ZnMoN2 (space group P63/mmc), +0.75% biaxial strain in the (10-10) plane
functional: PET-MAD-S 1.6+D3(BJ) (machine-learned potential)
volume per atom: 9.7 Å³/atom

La3GeTe2 (space group P-3m1, #164)
functional: PBEsol
volume per atom: 31.8 Å³/atom

4H-ZnS (space group P63mc), +1% uniaxial strain along [11-20]
functional: PBEsol
volume per atom: 19.3 Å³/atom
experiment: unstrained ZnS (4-layer polytype, P63mc): volume 19.81 Å³/atom (diffraction)

SrIrSn (space group P4/nmm)
functional: SevenNet-l3i5 (machine-learned potential)
volume per atom: 26.8 Å³/atom

NiTe2 (space group Pa-3, #205)
functional: PET-OMat-S (machine-learned potential)
volume per atom: 21.8 Å³/atom
experiment: NiTe2 (P-3m1): volume 22.94 Å³/atom (diffraction)

In4Sn (space group C2/m, #12), +0.75% isotropic strain within the (001) plane
functional: HSE06
volume per atom: 27.1 Å³/atom

TiSnS4 (space group P2221, #17)
functional: r²SCAN
volume per atom: 27.1 Å³/atom

ScGaAl2N4 (space group Cmmm), -1% biaxial strain in the (100) plane
functional: PET-OMat-S (machine-learned potential)
volume per atom: 9.5 Å³/atom

IBrCl2 (space group P-1, #2), at a pressure of 4 GPa
functional: vdW-DF3-opt2
volume per atom: 26.0 Å³/atom

RaSrPd2O6 (space group P3m1, #156)
functional: r2SCAN+D3(BJ)
volume per atom: 14.8 Å³/atom

laitakarite (Bi4Se3) (space group R-3m, #166), +1% isotropic strain within the (0001) plane
functional: rVV10
volume per atom: 32.1 Å³/atom
experiment: unstrained Bi4Se3 (R-3m): volume 30.08 Å³/atom (diffraction)

HfHgSe2 (space group P3m1, #156)
functional: r²SCAN
volume per atom: 29.7 Å³/atom

NaY2AgSe4 (space group P2/m, #10), [010] axis strained uniaxially by -1%
functional: PBEsol
volume per atom: 23.7 Å³/atom

CsCo2P2 (space group I4/mmm), +1.6% uniaxial strain along [001]
functional: PET-OMat-S (machine-learned potential)
volume per atom: 20.4 Å³/atom

Ba2HFI2 (space group P-4m2, #115)
functional: PBEsol
volume per atom: 27.5 Å³/atom

SeO3 (space group Pnna)
functional: r²SCAN
volume per atom: 10.4 Å³/atom
experiment: SeO3 (P-421c): volume 15.32 Å³/atom (diffraction)

HfMoSi2C4 (space group P3m1)
functional: HSE06
volume per atom: 12.2 Å³/atom

Be2ZnCdSe4 (space group Pc, #7)
functional: r²SCAN
volume per atom: 21.0 Å³/atom

La2Ru2GeSi (space group P4mm, #99), at a pressure of 8 GPa
functional: LDA
volume per atom: 19.1 Å³/atom

InGaS2Se (space group Cm, #8), +0.75% isotropic strain within the (001) plane
functional: r²SCAN
volume per atom: 25.5 Å³/atom

La2PdSi (space group Amm2, #38)
functional: HISS+SOC
volume per atom: 26.6 Å³/atom

ordered HgTe0.75S0.25 (space group P-43m, #215)
functional: PET-OMat-S+D3(BJ) (machine-learned potential)
volume per atom: 32.7 Å³/atom

InSb3SeTe5 (space group Pm, #6)
functional: r2SCAN+D3(BJ)
volume per atom: 31.5 Å³/atom

SrTl (space group Pm-3m)
functional: PET-OMAD-S (machine-learned potential)
volume per atom: 32.7 Å³/atom
experiment: volume 32.92 Å³/atom (diffraction)

Sn2Mo2CGe3 (space group Pmm2, #25)
functional: PBEsol
volume per atom: 20.0 Å³/atom

Ba2HfSe4 (space group I4/mmm, #139), +1.5% isotropic strain within the (001) plane
functional: mBEEF
volume per atom: 32.0 Å³/atom

ZnTe, [111] axis strained uniaxially by -0.8%
functional: PBEsol
volume per atom: 27.8 Å³/atom
experiment: unstrained ZnTe (F-43m): volume 28.08 Å³/atom (diffraction)

Hf4CuZn (space group P4/mmm)
functional: HSE06
volume per atom: 19.5 Å³/atom

CoPt5Ni2 (space group I4/mmm, #139)
functional: HSEsol
volume per atom: 13.8 Å³/atom

ordered MgS0.5Te0.5 (space group R3m, #160)
functional: BEEF-vdW
volume per atom: 28.6 Å³/atom

ordered CdSe0.25S0.75 (space group P-43m, #215)
functional: PET-OMAD-S+D3(BJ) (machine-learned potential)
volume per atom: 24.8 Å³/atom

AgCdInSe3 (space group Cm, #8)
functional: PET-OMat-S (machine-learned potential)
volume per atom: 29.3 Å³/atom